Calculated properties

According to r²SCAN+rVV10, the (110) orthorhombic CoAsS surface (Pmn2_1) (spin polarisation off) has an ionization energy of 5.2 eV.
According to r²SCAN+rVV10, the (0001) trigonal CaMg2Cl6 surface (P-31m) has an ionization energy of 8.4 eV.
At the DFT-r2SCAN level, the (201) tetragonal Li3Te2 surface (P4/nmm) shows an ionization energy of 4.5 eV.
According to r²SCAN+D4, the (001) orthorhombic LuSBr surface (Pmmn) has an ionization energy of 7.1 eV.
According to r²SCAN+rVV10, the (10-14) dolomite-type BaTi(BO3)2 surface has an ionization energy of 6.2 eV.
At the r²SCAN+rVV10 level, the (100) orthorhombic Cs2PdPt2S4 surface (Cmcm) shows an ionization energy of 3.5 eV.
At the r²SCAN+rVV10 level, the (10-1) monoclinic CsTlF2 surface (P2_1/m) shows an ionization energy of 5.0 eV.
According to DFT-PBE, the (10-10) surface of BaCuSb (P63/mmc) has an ionization energy of 3.4 eV.
According to DFT-r2SCAN, the (001) scheelite SmVO4 surface (remark: 4f levels left out) has an ionization energy of 7.3 eV.
According to r²SCAN+rVV10, the (10-2) monoclinic K2Cd2O3 surface (P2_1/c) has an ionization energy of 3.5 eV.
According to DFT-r2SCAN, the (110) farringtonite Mg3(PO4)2 surface (P2_1/c) has an ionization energy of 7.2 eV.
According to DFT-r2SCAN, the (0001) surface of Nd2BeTiO6 (R-3) (remark: 4f levels left out) has an ionization energy of 5.4 eV.
According to DFT-r2SCAN, the (011) orthorhombic NdPaN2Se surface (Pnnm) (remark: 4f levels left out) has an ionization energy of 5.3 eV.
At the DFT-r2SCAN level, the (103) tetragonal Th2N2Te surface (I4/mmm) shows an ionization energy of 4.0 eV.
According to r²SCAN+rVV10, the (10-12) trigonal AgScSe2 surface (P-3m1) has an ionization energy of 5.7 eV.
According to r²SCAN+rVV10, the (0001) rhombohedral Ba3Al2Si2H4 surface (R-3m) has an ionization energy of 3.4 eV.
According to r²SCAN+rVV10, the (10-10) surface of Al3BC (P63/mmc) has an ionization energy of 3.9 eV.
According to r²SCAN+rVV10, the (001) monoclinic Ba2Pb2Ti3O10 surface (C2) has an ionization energy of 5.3 eV.
At the r²SCAN+rVV10 level, the (01-12) rhombohedral BaRuO5 surface (R32) shows an ionization energy of 7.0 eV.
According to r²SCAN+rVV10, the (0001) surface of HfNCl (R-3m) has an ionization energy of 6.9 eV.
At the r²SCAN+rVV10 level, the (0001) trigonal BaSn2N2 surface (P-3m1) shows an ionization energy of 5.3 eV.
According to r²SCAN+rVV10, the (001) ottemannite Sn2S3 surface has an ionization energy of 5.5 eV. As measured, Sn2S3 (Pnma) has an ionisation energy of 4.66 eV (single crystal, XPS valence band edge and secondary electron cutoff).
At the r²SCAN+rVV10 level, the (100) surface of CsPdTe (P21/c) shows an ionization energy of 2.4 eV.
According to DFT-r2SCAN, the (0001) rhombohedral Nd4Ti3O12 surface (R-3) (remark: 4f levels left out) has an ionization energy of 5.9 eV.
According to r²SCAN+rVV10, the (0001) trigonal TlYTe2 surface (P-3m1) has an ionization energy of 4.0 eV.
According to DFT-r2SCAN, the (10-10) hexagonal MgO surface (P6_3/mmc) has an ionization energy of 3.6 eV. In the lab, MgO (Fm-3m) shows an ionisation energy of 6.7 eV (MIES).
According to r²SCAN+D4, the (001) tetragonal CuKrI surface (P4/nmm) has an ionization energy of 4.8 eV.
At the DFT-r2SCAN level, the (10-14) rhombohedral GaAcO3 surface (R-3c) shows an ionization energy of 6.2 eV.
At the r²SCAN+rVV10 level, the (01-12) rhombohedral MgSnCl6 surface (R-3) shows an ionization energy of 8.3 eV.
At the r²SCAN+rVV10 level, the (111) surface of Cs2S (Fm-3m) shows an ionization energy of 2.8 eV.
According to r²SCAN+D4, the (001) orthorhombic ThPBr surface (Pmmn) has an ionization energy of 5.4 eV.
At the optB86b-vdW level, the (0001) trigonal BiSbBr6 surface (P312) shows an ionization energy of 6.8 eV.